diaboleite (H₄Pb₂CuO₄Cl₂); HSE06; maximum spin magnetic moment on a single atom: 0.743 μB; median energy of optical excitations: 10.39 eV
intermetallic Cu₃W₁₃ in Amm2; HSE06; volume per atom: 15.3 Å3/atom
barium strontium hafnium oxide (BaSrHf₂O₆) in R3m, at the lattice parameters of BaSrTi₂O₆; PBEsol; directional harmonic mean hole mass ⟨1/m_h*⟩⁻¹: 0.548 mₑ
Al1 B1 Ga1 Sb3 in Cm; r2SCAN+D3(BJ) (remark: doubtful: it includes the strain energy of another functional's geometry); heat of formation: 0.05 eV atom⁻¹
Zr4Rh4SbAs3 in P-43m; OFR2; electron effective mass m*: 0.35 mₑ
intermetallic SrPdNi₄ in P6̄m2; r2SCAN; electronic density of states near the Fermi level (within about 0.2 eV): 0.830 states/eV per atom; spin polarisation near the Fermi level: -69.08 %; maximum spin magnetic moment on a single atom: 0.653 μB
FeMoO4 in Cmcm; PBEsol; electronic density of states near the Fermi level (within about 0.4 eV): 0.447 states/eV per atom; spin polarisation near the Fermi level: -99.90 %; maximum spin magnetic moment on a single atom: 3.310 μB
TaV2Rh3Ni6 in C2/m; r2SCAN; shortest bond length from Ta to its first coordination sphere: 2.557 angstrom; maximum first-shell Ta–neighbour separation r_max: 2.617 angstrom
titanium vanadium carbide (TiV₂C₂) in R3̄m; PBEsol; volume per atom: 10.3 Å3/atom
Re3TiS4Te4 in R3m; MACE-MPA-0 (machine-learned potential); heat of formation: -0.54 eV atom⁻¹
TaNiSi3 in P2/m; PBEsol; heat of formation: -0.26 eV atom⁻¹
intermetallic MnAl₂ in P4/mmm, at the lattice parameters of MnGa₂; PBEsol; net magnetic moment μ: 0.37 μB per atom
intermetallic Rh₄InAl₃ in P4/mmm, -1% isotropic strain within the (001) plane; PBEsol; electronic density of states near the Fermi level (within about 0.2 eV): 0.301 states/eV per atom; energy difference ΔE with respect to the unstrained lattice: 0.882 meV/atom; direction-averaged in-plane stress σ_ip (positive for tension): -1.644 GPa
BP in P63/mmc, +1.5% biaxial strain in the (0001) plane, other dimensions held; GFN1-xTB (tight binding) (remark: doubtful); directional harmonic mean hole mass ⟨1/m_h*⟩⁻¹: 0.536 mₑ
C4 Si1 Ta2 Ti1 in P3m1; N12-SX; theoretical VBM–CBM gap: 0.00 eV
hexagonal WC in P6̄m2, +1.5% isotropic strain within the (112̄0) plane; PBEsol; electronic density of states near the Fermi level (within about 0.2 eV): 0.142 states/eV per atom; energy difference ΔE with respect to the unstrained lattice: 12.23 meV/atom; direction-averaged in-plane stress σ_ip (positive for tension): 13.29 GPa
C6 Cl4 O6 Ru2 in C2/m, external pressure of 2 GPa; rVV10; theoretical VBM–CBM gap: 2.42 eV
In5GaSe8 in I-4; MACE-MPA-0 (machine-learned potential); lowest optical-branch frequency at the BZ center (negative for an imaginary mode): 28.87 cm^-1
9R Li; LDA; electronic density of states near the Fermi level (within about 0.2 eV): 0.486 states/eV per atom; average electron speed at the Fermi level: 7.613 10⁵ m/s; Voigt–Reuss–Hill shear modulus: 7.19 GPa; Hill Young's modulus E_H: 18.74 GPa; energy relative to bcc: -4.53 meV/atom; Poisson's ratio ν_H in the Hill approximation: 0.304; vs experiment: Li (Im-3m): shear modulus 4.22 GPa, Young's modulus 10.7 GPa (298 K, Hill average of elastic constants measured by nanoindentation); Li (bcc, Im-3m): Poisson's ratio 0.36
gold silver antimonide (Au₂AgSb) in P4/mmm; LDA; volume per atom: 18.4 Å3/atom
indium oxide (In₂O₃) in Cmc2₁; r2SCAN; heat of formation: -1.51 eV atom⁻¹; vs experiment: In2O3 (Ia-3): formation enthalpy -222.47 kcal/mol (298 K)
intermetallic Ta₈Ni₃Pt in Ibam; PBEsol; electronic density of states near the Fermi level (within about 0.4 eV): 0.860 states/eV per atom; ΔE relative to the P422 configuration: -2.501 meV/atom
nickel copper germanide (Ni₅CuGe₂) in R3̄m; PBEsol; volume per atom: 11.1 Å3/atom
barium scandium titanium oxide (Ba₃ScTi₂O₉) in P3̄m1, at the lattice parameters of Ba₃ScMn₂O₉; r2SCAN; electronic density of states near the Fermi level (within about 0.4 eV): 0.553 states/eV per atom